Calculations on a neutral I antisite on the Te site in rhombohedral HfTeHI (R3m, rhombohedral) (28-atom supercell) with LDA yield a computed largest gap near E_F of 1.368 eV and a computed E_LUMO − E_HOMO of 0.000 eV.
Calculations on a neutral vacancy on the Sb sublattice in trigonal CaZnSbH (P3m1, trigonal) (36-atom supercell) with HSE yield a computed largest gap near E_F of 0.895 eV and a computed E_LUMO − E_HOMO of 0.000 eV.
Calculations on wolframite NiWO4 with HSE (remark: not the ground state) yield a computed largest gap near E_F of 3.612 eV, a computed E_LUMO − E_HOMO of 3.612 eV and a maximum local spin moment of 1.757 μ_B. Experiment gives it a band gap of 2.97 eV (wolframite) and an ordered moment of 2.25 μB (single crystal, for Ni, single-crystal neutron diffraction).
With r²SCAN, we obtain for substitutional Sb on the Se site (next to 3 Cd and 1 Mg) in tetragonal MgCd6ZnSe8 (I-4m2, tetragonal) (substituted fraction x = 1/16) (remark: doubtful) a computed largest gap near E_F of 0.450 eV.
With r²SCAN, we obtain for substitutional Hg on the Al site in monoclinic ScAlTa2O8 (P2/m, monoclinic) (substituted fraction x = 1/4) a computed largest gap near E_F of 2.258 eV and a computed E_LUMO − E_HOMO of 0.563 eV.
With DD-r2SCANH, we obtain for monoclinic Rb2NaInI4 (P2/m, monoclinic) a computed largest gap near E_F of 4.584 eV and a computed E_LUMO − E_HOMO of 4.584 eV.
With LDA+U, we obtain for monoclinic CuAuF5 (C2/c, monoclinic) a computed largest gap near E_F of 1.488 eV and a computed E_LUMO − E_HOMO of 1.488 eV.
With HSE06+D3(BJ), we obtain for triclinic Bi3Sb3Se2Te7 (P1, triclinic) a computed largest gap near E_F of 0.746 eV and a computed E_LUMO − E_HOMO of 0.746 eV.
Calculations on substitutional Yb on the Lu site in zircon-type LuVO4 (I41/amd, tetragonal) (substituted fraction x = 1/6) with HSE (remark: doubtful: a hybrid seldom loses a moment, so this one has probably kept a false state from its start; 4f levels left out; 4f moments left out) yield a computed largest gap near E_F of 4.477 eV, a computed E_LUMO − E_HOMO of 4.477 eV, a total spin magnetic moment of the cell of 0.000 μ_B and a maximum local spin moment of 0.000 μ_B. Experiment gives undoped LuVO4 (I41/amd) a band gap of 3.8 eV (single crystal).
Calculations on LaGaOSe2 (Pca21) with DD-r2SCANH yield a computed largest gap near E_F of 2.990 eV and a computed E_LUMO − E_HOMO of 2.990 eV.
With r2SCAN0, we obtain for tetragonal YScInN3 (P4/nmm, tetragonal) a computed largest gap near E_F of 2.663 eV and a computed E_LUMO − E_HOMO of 2.663 eV.
With r²SCAN, we obtain for substitutional N on the C site (5-fold site) in CaC2-III (C2/m, monoclinic) (substituted fraction x = 1/16) a computed largest gap near E_F of 2.309 eV and a computed E_LUMO − E_HOMO of 0.000 eV.
Calculations on a neutral Al antisite on the Ga site (site 2 of 3) in rhombohedral Ga3AlN4 (R3m, rhombohedral) (32-atom supercell) with HSE yield a computed largest gap near E_F of 3.578 eV and a computed E_LUMO − E_HOMO of 3.578 eV. Experimentally, Al0.25Ga0.75N (alloy) has an optical gap of 4.2 eV (film, nanostructure, 10 K, approximate absorption edge, waveguide layer in GaN quantum dot heterostructure, photoluminescence excitation).
With HSE, we obtain for P substituting for O (3-fold site) in Mg3V2O8 (R-3m) (1 in 32) a computed largest gap near E_F of 1.508 eV, a computed E_LUMO − E_HOMO of 1.508 eV, a total spin magnetic moment of the cell of 1 μ_B and a maximum local spin moment of 0.319 μ_B. As measured, undoped Mg3V2O8 (Cmce) has an optical gap of 3.85 eV (fundamental absorption boundary, optical absorption).
Calculations on substitutional vanadium on the Sn site in chalcopyrite-type ZnSnSb2 (substituted fraction x = 1/8) with GGA-PBEsol (remark: doubtful: the moment doesn't fit the electron count, so bands are partly filled on this k-mesh) yield a computed largest gap near E_F of 0.232 eV and a computed E_LUMO − E_HOMO of 0.000 eV. Measurements on undoped ZnSnSb2 (chalcopyrite, I-42d) find a band gap of 0.4 eV.
With HSE, we obtain for rhombohedral MgZn6O7 (R3m, rhombohedral) a computed largest gap near E_F of 2.580 eV and a computed E_LUMO − E_HOMO of 2.580 eV.
With GGA-PBEsol, we obtain for a neutral P vacancy in Ag3MnP2O8 (P-1) (42-atom cell) (remark: doubtful: the cell isn't fully relaxed) a computed largest gap near E_F of 0.453 eV and a computed E_LUMO − E_HOMO of 0.000 eV.
Calculations on substitutional Bi on the vanadium site in B-V2O5 (substituted fraction x = 1/8) with DD-RSH-CAM yield a computed largest gap near E_F of 3.125 eV and a computed E_LUMO − E_HOMO of 3.125 eV. Measurements on undoped V2O5 (Pmmn) find a band gap of 2.2 eV (indirect).
Calculations on substitutional Hg on the Al site (site 2 of 2) in monoclinic CaAl2O4 (P21/m, monoclinic) (substituted fraction x = 1/16) with HISS yield a computed largest gap near E_F of 3.866 eV, a computed E_LUMO − E_HOMO of 2.518 eV, a total spin magnetic moment of the cell of 1 μ_B and a maximum local spin moment of 0.307 μ_B.
Calculations on substitutional La on the Ca site in trigonal CaInAlF6 (P312, trigonal) (substituted fraction x = 1/6) with WC yield a computed largest gap near E_F of 3.506 eV and a computed E_LUMO − E_HOMO of 0.505 eV.
Calculations on triclinic NiSe2V2O10 (P-1, triclinic) with DSH yield a computed largest gap near E_F of 3.755 eV, a computed E_LUMO − E_HOMO of 3.755 eV and a maximum local spin moment of 1.842 μ_B.
With LDA, we obtain for a neutral Se antisite on the Pb site (site 1 of 2) in monoclinic MgPb4Se5 (C2/m, monoclinic) (30-atom supercell) a computed largest gap near E_F of 0.267 eV and a computed E_LUMO − E_HOMO of 0.267 eV.
With RS-DDH, we obtain for Ca substituting for Mg in MgSnPAs (I212121) (1 in 10) a computed largest gap near E_F of 1.569 eV and a computed E_LUMO − E_HOMO of 1.569 eV.
With HSE06+D3(BJ), we obtain for HfSnS2Se2 (C2/m) a computed largest gap near E_F of 1.241 eV and a computed E_LUMO − E_HOMO of 1.241 eV.
Calculations on a neutral Te antisite on the Pb site (site 2 of 3) in rhombohedral MgPb3Se2Te2 (R3m, rhombohedral) (32-atom supercell) with r2SCAN+rVV10 yield a computed largest gap near E_F of 0.399 eV and a computed E_LUMO − E_HOMO of 0.399 eV.
Calculations on substitutional Hf on the Ni site in spinel Ni2GeO4 (substituted fraction x = 1/8) with GGA-PBEsol yield a computed largest gap near E_F of 0.438 eV and a computed E_LUMO − E_HOMO of 0.000 eV.
With r2SCAN+D4+SOC, we obtain for substitutional Zn on the Cd site (site 4 of 6) in rhombohedral MgCd6SeTe6 (R3m, rhombohedral) (16.7% Zn doping) a computed largest gap near E_F of 0.928 eV and a computed E_LUMO − E_HOMO of 0.928 eV.
Calculations on tetragonal BaMg2P2 (I4/mmm, tetragonal) with r2SCAN+D3(BJ)-ATM yield a computed largest gap near E_F of 1.030 eV and a computed E_LUMO − E_HOMO of 1.030 eV.
Calculations on substitutional In on the Pb site (next to 3 S and 3 Te) in triclinic Pb7S2Te5 (P-1, triclinic) (substituted fraction x = 1/14) with SCAN+rVV10 yield a computed largest gap near E_F of 0.274 eV and a computed E_LUMO − E_HOMO of 0.000 eV.
Calculations on substitutional Au on the Ta site in rhombohedral Ba2LaTaO6 (R-3, rhombohedral) (substituted fraction x = 1/4) with PBE0 yield a computed largest gap near E_F of 4.237 eV and a computed E_LUMO − E_HOMO of 4.237 eV.
Calculations on a neutral vacancy on the O sublattice (next to 4 Li and 2 Ru) in monoclinic Li3RuO4 (P2/c, monoclinic) (32-atom supercell) with r²SCAN yield a computed largest gap near E_F of 1.093 eV and a computed E_LUMO − E_HOMO of 1.093 eV.
Calculations on neutral interstitial O in orthorhombic MgCdSTe (I212121, orthorhombic) (32-atom supercell) with LDA yield a computed largest gap near E_F of 1.165 eV and a computed E_LUMO − E_HOMO of 1.165 eV.